Calculated properties

zinc-blende BP (F-43m) (under biaxial strain of -4.5% in the (111) plane) was studied in PET-MAD-S 1.6 (machine-learned potential), where its mean atomic volume equals 10.8 Å^3/atom. Measurements on unstrained BP (F-43m) find a volume of 11.77 Å³/atom (diffraction).
Within Stillinger-Weber (force field), tetragonal Hg3STe2 (I-4m2) is found to have an elastic stiffness coefficient c44 of 20.20 GPa, an isotropic Poisson ratio (VRH) of 0.351, a vL (polycrystal) of 2.958 km s⁻¹, a transverse elastic wave velocity in the polycrystal of 1.418 km s⁻¹ and an elastic Debye temperature θD of 151.8 K.
trigonal ordered Ga0.5Al0.5As (P3m1) (ε_[0001] = +3.6%, uniaxial) was studied in revTPSS, where its mean atomic volume equals 23.4 Å^3/atom.
AlB2-type ScB2 (P6/mmm) (+4.5% shear strain between [11-20] and [0001]) was studied in PW91, where its electronic density of states near the Fermi level (within about 0.2 eV) equals 0.313 states/eV per atom, its average band velocity magnitude at EF equals 5.897 10⁵ m/s, its Drude ħω_p (rms average over x, y and z) equals 5.503 eV, its bulk resistivity × MFP, directional mean equals 10.05 10⁻¹⁶ Ω m², its strain energy Es equals 11.46 meV per atom and its stress in shear equals 8.156 GPa.
L12 HfAl3 (Pm-3m) was studied in DFT-PBEsol, where its ρ_calc equals 6.461 g cm⁻³, its average distance from each atom to its closest neighbor equals 2.867 Å, its a equals 4.055 Å and its mean bond length between the Al site and its 12 nearest neighbours equals 2.867 Å. In experiments on HfAl3 (I4/mmm), the density is 6.31 g/cm³ (X-ray).
cubic KI (Fm-3m) was studied in PBE+D3(BJ), where its mean atomic volume equals 43.1 Å^3/atom. When it is measured, the volume is 44.09 Å³/atom (diffraction).
Within DFT-PBE, gamma-TiAl (at a pressure of 6 GPa) is found to have an electronic density of states near the Fermi level (within about 0.2 eV) of 0.881 states/eV per atom and an average band velocity magnitude at EF of 3.776 10⁵ m/s.
Within DFT-PBEsol, rock-salt CaTe (remark: without LO-TO splitting) is found to have a highest-frequency Γ mode without LO–TO splitting of 162 1/cm.
Within GW (G₀W₀@PBE), alpha-CsCl (Pm-3m) (at a pressure of 3 GPa) is found to have a computed lowest direct bandgap of 7.538 eV. When CsCl (Pm-3m) at ambient pressure is measured, the band gap is 8.3 eV.
Within PET-MAD-S 1.6 (machine-learned potential), zinc-blende ZnS (ε_[111] = +0.5%, uniaxial) is found to have a Tr(κL)/3 at room temperature of 42.23 W/m-K, a κ_lat ⊥ c at room temperature of 43.62 W/m-K, a lattice contribution to the c-axis thermal conductivity at room temperature of 39.46 W/m-K and an average lattice thermal conductivity of the isotopically pure crystal at room temperature of 47.99 W/m-K. In the lab, ZnS (cubic, F-43m) shows a thermal conductivity of 27 W/(m K) (single crystal, undoped). In the lab, unstrained ZnS (cubic, F-43m) shows a thermal conductivity of 26.6 W/(m K) (single crystal, 298 K). In the lab, unstrained ZnS (zincblende, F-43m) shows a thermal conductivity of 0.26 W/(cm K) (300 K).
AlB2-type TiB2 (ε_[1-100] = -1.2%, uniaxial) was studied in revPBE, where its electronic density of states near the Fermi level (within about 0.2 eV) equals 0.125 states/eV per atom.
B2 RuGa (Pm-3m) was studied in DFT-PBEsol (remark: without LO-TO splitting), where its highest-frequency Γ mode without LO–TO splitting equals 223 1/cm.
Within DFT (LDA), rhombohedral NaYS2 (R-3m) is found to have a computed Eg of 2.01 eV. Experiment gives NaYS2 (R-3m) a band gap of 4.01 eV (doped, band edge in photoluminescence excitation).
Within DFT-PBEsol, rhombohedral CuScO2 is found to have a B0 of 150 GPa.
Within RPBE, tetragonal ordered AlP0.5As0.5 (P-4m2) (under biaxial strain of +1.5% in the (001) plane) is found to have a strain energy Es of 3.507 meV per atom and an average in-plane stress (tensile positive) of 1.642 GPa.
hexagonal CdTe was studied in DFT-PBEsol, where its a equals 4.591 Å, its cell parameter along the c axis equals 7.529 Å, its ρ_calc equals 5.800 g cm⁻³, its average distance from each atom to its closest neighbor equals 2.814 Å and its min. NN distance for Cd equals 2.814 Å. As measured, it has a = 4.57, c = 7.47 Å and a density of 5.9 g/cm³ (wurtzite, 300 K).